Calculated properties

formula, space group, case, theory, remark, result, measured
Cd7 P16 Tl1, P1, start: r²SCAN, GW (G₀W₀@r²SCAN), -, theoretical bandgap energy 0.86 eV, -
O6 V2 Zn1, C2/m, -, HSEsol, -, theoretical Eg^dir 4.14 eV; density 3.94 g/cc; decomposition energy (negative if stable) 7 meV per atom, "smallest direct gap = 2.6 eV (powder, diffuse reflectance); O6 V2 Zn1 (C2): density = 4350 kg/m³, or 4.35 g/cm³"
beta-SO3, P21/c, -, HSE06, -, theoretical Eg^dir 7.59 eV, -
Al1 Ni2 Si1, P4/mmm, -, r2SCAN, -, bulk elastic modulus 193 GPa, -
Co1 Ir2 Ni2 Os1 Pt3 Rh1, P4mm, -, r2SCAN, the magnetic order is undecided, total magnetic moment per atom 0.00 μB/atom, -
Rb2LiNbTe4, Fddd, -, r²SCAN+rVV10, -, theoretical bandgap energy 1.27 eV, -
α-ZnC₂O₄·2H₂O, -, -, r2SCAN, -, G 15 GPa; Young's modulus 39 GPa, -
CuCo2O3(OH), Pmn21, -, r²SCAN+U, -, G 70 GPa; Young's modulus 185 GPa, -
Co8Se3S13, R3, -, r2SCAN, -, E_f -0.42 eV per atom, -
N1 Nb1, Pm3̄m, -, r2SCAN, -, bulk elastic modulus 266 GPa, "N1 Nb1 (hexagonal epsilon-N1 Nb1, P63/mmc): bulk modulus = 360 GPa (powder, synchrotron XRD in diamond-anvil cell)"
Cu4 Hf1 Te4, I4̄2m, -, r²SCAN+rVV10, -, E_f -0.33 eV per atom, -
B3 Be1 Ga1 O7, C222₁, -, HSE06, -, volume 7.6 Å³ per atom, -
Tc2 Ti1 V2, I4/mmm, -, r2SCAN, -, total magnetic moment per atom 0.00 μB/atom, -
(0001) Au1 N1 Ta1 Ti1 surface, P3̄m1, -, r2SCAN, -, ΔE_ads of undissociated H₂O at the r²SCAN level -0.29 eV, -
La1 O1 Rb1 Sb2 Zn2, P4/nmm, -, r²SCAN+rVV10, -, volume 24.4 Å³ per atom, -
(112̄3) Ba1 O3 Ti1 surface, P6₃/mmc, -, r2SCAN, -, surface energy γ 1.03 J/m^2, -
Bi2O2S, I4/mmm, face: (0 0 1), r²SCAN+rVV10, -, (001) surface energy (lowest-energy termination) 0.64 J/m^2, -
Bi2 Mo1 Ti4 W1, P4/mmm, -, r2SCAN, -, E_f -0.06 eV per atom, -
O2 Os2 Ti5, P4/mmm, -, r2SCAN, -, volume 12.7 Å³ per atom, -
Br4 Hg1 Zn1, I4̄, -, HSE06, -, theoretical Eg^dir 3.20 eV, -
Ir4BeB2P, I4/mcm, (101) surface, PBEsol, perhaps lowered by a distortion, surface energy γ 1.44 J/m^2, -
Na3Mg4CdOF11, Pm, -, r²SCAN+rVV10, -, E_f -3.34 eV per atom, -
Cs2AgCl3, Pnma, -, r²SCAN+rVV10, -, total magnetic moment per atom 0.00 μB/atom, -
(101̄7) Ge1 S1 Sn1 Te1 surface, R3m, -, r2SCAN, -, surface energy γ 0.20 J/m^2, -
(102) Cs1 Pt2 Te3 surface, Pmmn, -, r²SCAN+rVV10, -, electron work function 3.15 eV, -
Br2 La2 O7 Ta2, P4₂/m, -, r2SCAN, -, E_f -3.15 eV per atom, -
Mo6 N39 Ti30 W1, P3̄1m, -, r2SCAN, -, G 186 GPa; Young's modulus 459 GPa, -
Ge3 Ni4 Si1 Zr4, P4̄3m, -, r²SCAN+rVV10, -, E_f -0.87 eV per atom, -
N1 O3 Ti3, Pm3̄m, -, r²SCAN+rVV10, -, density 4.94 g/cc; cohesive energy of the solid 6.90 eV per atom; DOS at the Fermi level 0.324 per eV per atom, -
Al1 Hf1 N4 Ta1, P2₁/c, -, r2SCAN, -, total magnetic moment per atom 0.00 μB/atom, -
O5 Si1 Sr3, P4/ncc, -, r²SCAN+rVV10, -, density 4.82 g/cc; decomposition energy (negative if stable) 4 meV per atom; cohesive energy of the solid 6.05 eV per atom, -
HgZn3Te4, Pmn21, -, r2SCAN, -, ε∞ (r2SCAN) 8.55, -